DFT results

With PW91, we obtain for ordered K0.5Na0.5TaO3 in No. 123 a theoretical band gap of 2.3 eV.

Calculations on LaBiAl2O6 in No. 121 (uniaxially strained by +1.5% along [100], zero transverse strain) with DFT (LDA) yield a theoretical band gap of 2.3 eV.

Calculations on ordered Ba2MgInSi1.5Ge0.5 in No. 42 (uniaxially strained by -0.5% along [001]) with optB88-vdW yield a theoretical band gap of 0.0 eV.

Experimentally, Mo0.5W0.5Se2 (monolayer, P63/mmc) has an optical gap of 1.57 eV (monolayer, 300 K, photoluminescence). With DFT (LDA), we obtain for WMoSe4 in P-6m2 a theoretical band gap of 0.7 eV.

Calculations on CuAu-ordered Ga0.5Al0.5As with WC yield a theoretical band gap of 0.7 eV.

With DFT-r2SCAN, we obtain for ordered Ta0.5Nb0.5WAs4 in No. 8 (-1% biaxial strain parallel to (100)) a theoretical band gap of 0.0 eV.

As measured, Si0.8C0.2 (alloy, amorphous) has a band gap of 2.0 eV (film, plasma-deposited from SiH4 and C2H4). Calculations on CSi4 in No. 5 with HSE06@PBE yield a theoretical band gap of 1.0 eV.

With DFT-PBEsol, we obtain for Sc3Ta3Cd2 in No. 115 (+2% biaxial strain parallel to (100)) a theoretical band gap of 0.0 eV.

In experiments on BN (P63/mmc), the band gap is 6.4 eV (hexagonal, approximate). With DFT (LDA), we obtain for BN in No. 194 a theoretical band gap of 3.4 eV.

With HSEsol, we obtain for ordered Ge0.9Si0.1 in No. 160 a theoretical band gap of 1.0 eV.

In the lab, CsI (Pm-3m) shows a band gap of 6.1 eV (CsCl type, mostly low-temperature values). Calculations on CsCl-type CsI in Pm-3m with GW (G0W0 from PBE) yield a theoretical band gap of 5.5 eV.

Calculations on ordered SrHf0.5Zr0.5O3 in No. 87 (+1.6% (001) biaxial strain, out-of-plane dimension fixed) with DFT-PBEsol yield a theoretical band gap of 3.7 eV.

Experimentally, unstrained PtS (P42/mmc) has an optical gap of 0.8 eV (298 K). Calculations on cooperite (PtS) (sheared by +1.8% between the [110] and [001] axes) with GW (G0W0 from PBE) yield a theoretical band gap of 1.2 eV.

Calculations on ordered Hg0.25Cd0.75S0.5Se0.5 in No. 25 with DFT-r2SCAN yield a theoretical band gap of 0.7 eV.

Calculations on Hf4S7Se in R3m with B3LYP yield a theoretical band gap of 1.7 eV.

Calculations on Ca3O2Se in No. 164 with DFT-PBEsol yield a theoretical band gap of 1.2 eV.

Calculations on Pd2CoNi in No. 156 with BLYP yield a theoretical band gap of 0.0 eV.

Calculations on Sr2ZrPbO6 in P4/mmm (on the lattice of Ba2ZrPbO6) with HSE06@PBE yield a theoretical band gap of 2.7 eV.

With HSE06@PBE, we obtain for ordered Ge0.25Si0.75O2 in No. 5 (uniaxially strained by -1.2% along [010]) a theoretical band gap of 6.7 eV.

Calculations on AlSn in No. 187 (uniaxially strained by -4.5% along [0001], zero transverse strain) with DFT-r2SCAN yield a theoretical band gap of 0.0 eV.

Calculations on ordered Hf0.5Zr0.5O2 in No. 115 (uniaxially strained by -3% along [001]) with HSE06@PBE yield a theoretical band gap of 6.0 eV.

With GW (G0W0 from PBE), we obtain for InGa3Te4 in P3m1 a theoretical band gap of 0.7 eV.

Calculations on PbSrZr2O6 in No. 123 with DFT-r2SCAN yield a theoretical band gap of 3.6 eV.

With DFT-r2SCAN, we obtain for ordered Sn0.2Ge0.1Si0.7 in No. 160 (-3% biaxial strain parallel to (0001)) a theoretical band gap of 0.0 eV.

With HSE06@PBE, we obtain for YAlO3 in No. 140 (at 2 gigapascals) a theoretical band gap of 5.5 eV.

Calculations on Na3Ag3O2I2 in No. 115 with DFT-PBEsol yield a theoretical band gap of 0.4 eV.

Calculations on Be3ZnSe4 in No. 156 with WC yield a theoretical band gap of 2.7 eV.

With DFT (LDA), we obtain for ZrWS4 in P-6m2 (+2% biaxial strain in the (0001) plane, other dimensions held) a theoretical band gap of 0.0 eV.

Calculations on ordered Sn1.5Si1.5N4 in No. 6 (-1.2% biaxial strain parallel to (010)) with HSE06@PBE yield a theoretical band gap of 3.0 eV.

With DFT (LDA), we obtain for GeSi5 in No. 44 (at 6 gigapascals) a theoretical band gap of 0.4 eV.

In experiments on BaSnO3 (Pm-3m), the band gap is 3.1 eV (perovskite). Calculations on cubic BaSnO3 (optimization started from an orthorhombic Pmmm cell) with PBE0 yield a theoretical band gap of 3.3 eV.

Experiment gives AgSbO3 (C2/c) a band gap of 1.9 eV (powder, spectroscopic ellipsometry). Calculations on AgSbO3 in No. 15 with DFT-PBE (remark: doubtful: the gap is so narrow that the bands may be crossed or inverted) yield a theoretical band gap of 0.0 eV.